With DFT (PBEsol), we obtain for Ti2ZrRh intermetallic in P4/mmm, No. 123 an elastic constant C13 of 103.6 GPa, an elastic constant C33 of 180.6 GPa, an elastic constant C44 of 76.75 GPa, a Poisson's ratio (Hill average) of 0.346, a longitudinal speed of sound in a polycrystal of 5.287 km/s and a transverse speed of sound in a polycrystal of 2.565 km/s. With PET-OMAD-S (machine-learned potential), we obtain for V5Mo2 intermetallic in I4/mmm, No. 139 (at 5 GPa) (remark: without LO-TO splitting) a top optical phonon of 295 cm⁻¹. With PET-MAD-S 1.6 (machine-learned potential), we obtain for ScGe (scandium germanide) in Cmcm, No. 63 (-0.8% biaxial strain in the (001) plane) a volume of 18.9 Å³ per atom. With SOGGA, we obtain for W2MoPt intermetallic in P4/mmm, No. 123 (remark: without LO-TO splitting) a top optical phonon of 228 cm⁻¹. When unstrained BN (hexagonal, AA' stacking, P63/mmc) is measured, the highest zone-centre phonon is 1366 cm⁻¹ (Raman spectroscopy). With rVV10, we obtain for h-BN in P63/mmc (+1.2% shear strain between [11-20] and [0001]) (remark: doubtful: differences from other cells or methods may come from unequal k-meshes, smearings or other settings; without LO-TO splitting) a top optical phonon of 1325 cm⁻¹. Calculations on Sc4P3S in Cmmm, No. 65 with DFT (PBEsol) yield an energy of formation of -1.73 eV per atom. With DFT (PBEsol), we obtain for MgAu2O4 in I41/a (remark: doubtful: two programs disagree under PBEsol) a hole mass (harmonic mean over directions) of 0.880 m_e. With HSE06 hybrid DFT, we obtain for ordered Ge0.875Si0.125 in R3m, No. 160 a calculated smallest direct gap of 0.860 eV. Calculations on ordered AlP0.25As0.75 in R3m, No. 160 (+2% biaxial strain in the (0001) plane, other dimensions held) with HSE06 hybrid DFT yield a calculated band gap of 2.10 eV. With optB86b-vdW, we obtain for YNbN2 (yttrium niobium nitride) in P6_3/mmc, No. 194 a volume of 12.1 Å³ per atom. Calculations on Cd3ZnTe4 in R3m with r2SCAN meta-GGA yield a lowest optical phonon at the zone centre (negative if imaginary) of 24.75 cm⁻¹. With DFT (PBEsol), we obtain for La2RuZn3 intermetallic in R-3m, No. 166 a resistivity at 300 K of 76.8 μΩ cm. With DFT (PBEsol), we obtain for CaEuPdPtGe6 in Amm2, No. 38 a volume of 19.6 Å³ per atom. With HSE06 hybrid DFT, we obtain for CdZn2Se3 (cadmium zinc selenide) in P3m1, No. 156 a lattice constant a of 4.126 Å, a lattice constant c of 10.19 Å, a density of 5.309 g/cm³, a mean distance to the nearest neighbour of 2.495 Å, a shortest distance from Se to its first shell of neighbours of 2.460 Å and a longest distance from Se to its first shell of neighbours of 2.646 Å. With HSE06 hybrid DFT, we obtain for Fe3MoAl2 intermetallic in P3m1, No. 156 an energy of mixing from Fe2Al and Mo2Al in the P-3m1 structure of 135.0 meV/atom, a Poisson's ratio (Hill average) of 0.342, a longitudinal speed of sound in a polycrystal of 5.676 km/s, a transverse speed of sound in a polycrystal of 2.785 km/s and an elastic Debye temperature of 389.4 K. With r2SCAN-L, we obtain for Ti3Cu2Pd in P4/mmm (on the lattice of Ti3Ir2Pd) a density of states within about 0.2 eV of the Fermi level of 1.509 states/eV per atom.